First-principles data

Q: What does r2SCAN+D3(BJ)-ATM give for a (110)-oriented surface of IrSr2 (Fm-3m) (d_slab = 7.6 Å)?
A: The surface energy γ is 0.81 J m⁻².

Q: What does MS-PBEl give for PtLaAs (P-6m2)?
A: The density of states within about 0.4 eV of the Fermi energy is 0.373 states/eV per atom.

Task: estimate the DFT-r2SCAN result for substitutional nitrogen on the sulfur site (site 4 of 4) in PdK4P2S8 (P-1) (1 out of 16).
Answer: ΔE_sub 2.19 eV

Task: estimate the DD-r2SCANH result for Zn7SSe6 (Imm2).
Answer: calculated widest gap in the density of states around E_F 2.769 eV and calculated gap between the highest occupied and lowest unoccupied levels 2.769 eV

Q: What does TPSSh give for Al4Ca3SrO10 (P1) (remark: doubtful: it includes the strain energy of another functional's geometry)?
A: The enthalpy of mixing ΔH_mix from the Ima2 end members Ca2Al2O5 and Sr2Al2O5 is 3.639 meV atom⁻¹.

Task: estimate the DFT-PBEsol result for substitutional palladium on the platinum site (14-fold site) in Ni2Pt2Co3Fe3 (Pm) (1 out of 6).
Answer: density of states within about 0.4 eV of the Fermi energy 0.946 states/eV per atom, spin polarization P close to the Fermi level -48.15 %, net spin magnetization integrated over the cell 46.13 μ_B and maximum local spin moment 2.811 μ_B

Q: What does DFT (LDA) give for a neutral O interstitial in Ga5AlAs5Sb (Pm) (24-atom cell, from the pure elements) (remark: doubtful: it includes the strain energy of another functional's geometry)?
A: The defect formation energy is -2.26 eV.

Task: estimate the DFT-HSE06 result for a (11-20)-oriented surface of Nb3TiC2P2 (P3m1) (d_slab = 4.9 Å).
Answer: calculated E_g 0.00 eV

Task: estimate the HISS result for substitutional silver on the tungsten site in scheelite-type barium tungstate (1 out of 4) (remark: doubtful).
Answer: calculated widest gap in the density of states around E_F 2.619 eV

Task: estimate the optPBE-vdW result for a neutral missing yttrium atom in CuYSi (P4/nmm) (pure-element reservoirs, 24-atom supercell) (remark: doubtful: it includes the strain energy of another functional's geometry).
Answer: defect formation energy 3.63 eV

Task: estimate the DFT-r2SCAN result for a (110)-oriented surface of InCuAgMg (F-43m) (d_slab = 4.6 Å).
Answer: mean nearest-neighbor separation 2.748 Å, separation of the film's two opposite outermost atomic planes 2.492 Å and shortest interatomic contact 2.698 Å

Q: What does DFT-HSE06 give for a thin film exposing the (010) face of ordered Cd0.8Zn0.2S (approximately 10 Å thick, {110} in cubic notation, with selenium replacing the outermost sulfur)?
A: The calculated E_g is 2.37 eV.

Q: What does DFT-HSE06 give for a (100)-oriented surface of SnLa4Se3 (I4/mmm) (d_slab = 9.2 Å)?
A: The electron work function is 2.81 eV.

Q: What does r2SCAN+rVV10 give for a (10-10)-oriented surface of beta-HCoO2 (d_slab = 8.2 Å)?
A: The electron work function is 5.87 eV.

Q: What does DFT-r2SCAN give for a neutral missing rhodium atom in Ni2RhScB (P4/mmm) (30 atoms/cell)?
A: The density of states within about 0.4 eV of the Fermi energy is 0.441 states/eV per atom.

Q: What does DFT-HSE06 give for substitutional zinc on the gallium site in Ga2CuAsS2 (I-4m2) (1 out of 10)?
A: The calculated widest gap in the density of states around E_F is 1.249 eV and the calculated gap between the highest occupied and lowest unoccupied levels is 0.000 eV.

Q: What does DFT-HSE06 give for AlCu5Ni2 (Pbam)?
A: The density of states within about 0.4 eV of the Fermi energy is 0.240 states/eV per atom.

Task: estimate the DFT-PBEsol result for substitutional thallium on the aluminum site in AlV7 (R-3m) (1 out of 4).
Answer: density of states within about 0.4 eV of the Fermi energy 1.261 states/eV per atom

Task: estimate the DFT-r2SCAN result for Si substituting for Ge (site 1 of 3) in Y2Ni3TiGe4 (C222) (1 in 12).
Answer: length of lattice vector a 5.663 Å, b 5.668 Å, c-axis lattice parameter 10.29 Å, ⟨d⟩ from the doped site to its 4 NNs 2.306 Å and change in cell volume per atom -0.604 %

Measurements on bulk SnZnYb (P63mc) find a band gap of 0 eV (metallic, no gap).
Q: What does r2SCAN+SOC give for a (10-10)-oriented surface of SnZnYb (P6_3mc) (d_slab = 11.9 Å)?
A: The calculated E_g is 0.00 eV.

Q: What does optB88-vdW give for substitutional titanium on the hafnium site in AlPd5Hf (P4/mmm) (dopant: Ti, 25%)?
A: The density of states within about 0.4 eV of the Fermi energy is 0.216 states/eV per atom.

Task: estimate the DD-r2SCANH result for a neutral native tellurium interstitial in ZnHgCd4Te6 (R3) (24 atoms/cell).
Answer: calculated widest gap in the density of states around E_F 1.107 eV and calculated gap between the highest occupied and lowest unoccupied levels 1.107 eV

Task: estimate the r2SCAN+rVV10 result for In substituting for Al in Co2Al2Si (P-3m1) (1 in 12).
Answer: density of states within about 0.4 eV of the Fermi energy 0.567 states/eV per atom

Task: estimate the r2SCAN+SOC result for a neutral missing selenium atom (site 1 of 2) in BiSc4Se3 (Pmmm) (pure-element reservoirs, 32-atom supercell) (remark: doubtful: it includes the strain energy of another functional's geometry).
Answer: defect formation energy 4.30 eV